Q: What does PET-OMAD-S (machine-learned potential) give for GaSbP₆ [R3m]?
A: The lowest optical phonon at the zone centre (negative if imaginary) is 86.34 cm⁻¹.

Task: estimate the MACE-MPA-0 (machine-learned potential) result for CaAl₂Si₂ [P3̄m1].
Answer: energy of formation -0.31 eV per atom

Q: What does PBE give for ScFeO₃ [R32] (remark: not the ground state)?
A: The density is 4.381 g/cm³, the mean distance to the nearest neighbour is 2.030 Å, the lattice constant a is 5.245 Å, the lattice constant c is 14.20 Å and the mean distance from Sc to its 6 nearest neighbours is 2.133 Å.

Task: estimate the PBE result for HfSnSiGeO₈ [I4̄] (remark: doubtful: it includes the strain energy of another functional's geometry).
Answer: energy of mixing from HfSnGe2O8 and HfSnSi2O8 in the I-4 structure 12.39 meV/atom

Task: estimate the r2SCAN result for Ti₂NbVO₈ [P1] (remark: doubtful: it includes the strain energy of another functional's geometry).
Answer: energy of formation -3.05 eV per atom

Q: What does PBE give for InSb-I?
A: The volume is 36.5 Å³ per atom.
In the lab, InSb (F-43m) shows a volume of 33.85 Å³/atom (diffraction).

Q: What does HSE06@PBE give for a neutral Zn self-interstitial in MgZn₂Te₃ [Pmm2] (24-atom cell)?
A: The calculated gap between filled and empty levels is 0.913 eV.

Task: estimate the r²SCAN+rVV10 result for an ultrathin sheet of HfZrS₄ [P2₁/m] (2 layers) (remark: doubtful).
Answer: mean electron mass 0.50 electron masses

Task: estimate the revPBE+D3(BJ) result for a neutral Sb vacancy in Sb2Te3 [R-3m] (under -1% of biaxial strain in the (0001) plane, 35-atom cell, Sb-rich) (remark: doubtful: it includes the strain energy of another functional's geometry).
Answer: defect formation energy 1.43 eV

Task: estimate the optB86b-vdW result for a neutral W vacancy in WMoS₄ [P6̄m2] (24-atom cell, from the pure elements) (remark: doubtful: it includes the strain energy of another functional's geometry).
Answer: defect formation energy 6.24 eV

Task: estimate the r²SCAN+D3(BJ) result for a neutral Cu interstitial defect in Al₄Se₃S [P3m1] (32-atom cell) (remark: doubtful).
Answer: net spin moment of the cell 0.333 μB and largest spin moment on one atom 0.019 μB

Q: What does r2SCAN give for NiAs-type SnCu [P6₃/mmc]?
A: The volume is 18.6 Å³ per atom.
As measured, SnCu (P63/mmc) has a volume of 19.33 Å³/atom (diffraction).

Task: estimate the revPBE result for the (101̄0) surface plane of Al₂InGaO₆ [P3̄m1] (5.4 Å film).
Answer: electron affinity 4.13 eV

Task: estimate the r²SCAN+rVV10 result for the (100) surface plane of orthorhombic RuB₂ (4.3 Å film) (remark: doubtful).
Answer: density of states within about 0.2 eV of the Fermi level 0.388 states/eV per atom

Q: What does HSEsol give for an ultrathin sheet of WMoTeS₃ (remark: doubtful)?
A: The electron affinity is 3.32 eV.

Q: What does BLYP give for a neutral Se vacancy (next to 3 Ge and 3 Se) in GeSb2Se4 [R-3m] (28-atom cell, from the pure elements) (remark: doubtful: it includes the strain energy of another functional's geometry)?
A: The defect formation energy is -0.40 eV.

Q: What does PBE give for the (001) surface plane of rock-salt HfC [Fm3̄m] (9.3 Å film)?
A: The mean distance to the nearest neighbour is 2.276 Å, the distance between the film's outermost nuclei is 6.988 Å and the shortest distance between two atoms is 2.233 Å.

Q: What does PBE give for PdPtCu₆ [Fm3̄m]?
A: The bulk modulus is 159 GPa.

Q: What does optB88-vdW give for an ultrathin sheet of WMo₂S₃Se₃ [Cm] (2 layers) (remark: doubtful)?
A: The ionization potential is 5.57 eV.

Task: estimate the MS2 result for the (001) surface plane of TiVSi₄ [P2/c] (11.5 Å film) (remark: doubtful: it includes the strain energy of another functional's geometry).
Answer: surface energy 2.06 J/m²

Q: What does HSE06@PBE give for SnGe2SiO8 [Imm2]?
A: The calculated band gap is 3.63 eV.

Q: What does r2SCAN give for the (001) surface plane of ZrSi2-type HfGe₂ (3.7 Å film) (remark: doubtful: it includes the strain energy of another functional's geometry)?
A: The surface energy is 1.30 J/m².

Q: What does PBEsol give for Ge₄Si [Imm2]?
A: The lattice constant a is 3.977 Å, the lattice constant b is 19.86 Å, the lattice constant c is 5.614 Å, the density is 4.771 g/cm³, the mean distance to the nearest neighbour is 2.419 Å and the mean distance from Si to its 4 nearest neighbours is 2.408 Å.

Task: estimate the PBE+D3(BJ) result for ZrSnS2Se2 [Pm].
Answer: energy of formation -0.93 eV per atom